Compound & Symmetry & Case & Theory & Remark & ω$_{max}$(Γ) [cm^-1] & measured \\
\hline
Ti$_{2}$CuGe & P4/mmm, no. 123 & at the lattice parameters of Ti$_{2}$CuSn & r²SCAN & without LO-TO splitting & 284 & - \\
ordered K$_{0.2}$Na$_{0.8}$F & R$\bar{3}$m, no. 166 & - & HSE06 & without LO-TO splitting & 377 & - \\
Mg$_{2}$PtPd & Cmmm, no. 65 & - & PBEsol & without LO-TO splitting & 325 & - \\
NiSi & Pmmn & +2.25% shear strain between [001] and [010] & PBEsol & without LO-TO splitting & 418 & NiSi (Pnma): highest zone-centre phonon 398 cm⁻¹ (film, Raman scattering at room temperature) \\
BaSrAsI & R3m, no. 160 & +1.6% (11$\bar{2}$0) biaxial strain & r²SCAN & without LO-TO splitting & 147 & - \\
GeO$_{2}$ & P$\bar{3}$m1, no. 164 & - & rev-vdW-DF2 & without LO-TO splitting & 590 & GeO2 (rutile-type, P42/mnm): highest zone-centre phonon 873 cm⁻¹ (300 K, micro-Raman spectroscopy) \\
Ga5Al3As8 & R3m & - & PBEsol & without LO-TO splitting & 377 & - \\
Sc4Se3STe2 & C2 & - & r²SCAN & without LO-TO splitting & 291 & - \\